First-principles data

DFT-r2SCAN predicts that CoGeAs (P2$_1$/c) has an E$_f$ of -0.11 eV/atom.
DFT-r2SCAN gives YIn(AsO$_4$)$_2$ (I$\bar{4}$m2) an E$_f$ of -2.08 eV/atom.
DFT-HSE06 gives Sr2WO5 (Pnma) an E$_f$ of -2.66 eV/atom.
DFT-r2SCAN predicts that zinc blende BP has an E$_f$ of -0.48 eV/atom. Measurements on it find a formation enthalpy of -27.6 kcal/mol (cubic, 298 K).
DFT-r2SCAN gives Y$_2$PtZn (P2$_1$/m) an E$_f$ of -0.88 eV/atom.
r2SCAN+rVV10 predicts that Ge$_4$As$_2$Te$_7$ (R$\bar{3}$m) has an E$_f$ of -0.01 eV/atom.
DFT-r2SCAN predicts that V$_3$C (C222$_1$) has an E$_f$ of -0.35 eV/atom.
DFT-r2SCAN predicts that Cu$_2$Mn$_3$O$_8$ (C2/m) has an E$_f$ of -1.61 eV/atom.
r2SCAN+rVV10 gives SiP$_2$O$_7$ (P2$_1$/c) an E$_f$ of -2.51 eV/atom.
r2SCAN+rVV10 gives KErSe2 (R-3m) an E$_f$ of -2.05 eV/atom.
DFT-r2SCAN predicts that La$_2$Zr$_2$O$_7$ (Fd$\bar{3}$m) has an E$_f$ of -3.81 eV/atom. As measured, it has a formation enthalpy of -4102 kJ/mol (powder, 298 K, high-temperature oxide melt drop solution calorimetry).
DFT-r2SCAN gives Zr$_2$Mn$_3$Ni (P6$_3$/mmc) an E$_f$ of -0.24 eV/atom.
DFT-PBEsol predicts that Zr$_5$Pb$_3$O (P6$_3$/mcm) has an E$_f$ of -0.86 eV/atom.
r2SCAN+rVV10 gives Rb3TaTe3Se (R3m) an E$_f$ of -1.04 eV/atom.
DFT-r2SCAN gives Sc2Mn3Fe (Cmcm) an E$_f$ of -0.07 eV/atom.
DFT-r2SCAN predicts that RhZn$_3$ (I4/mmm) has an E$_f$ of -0.36 eV/atom.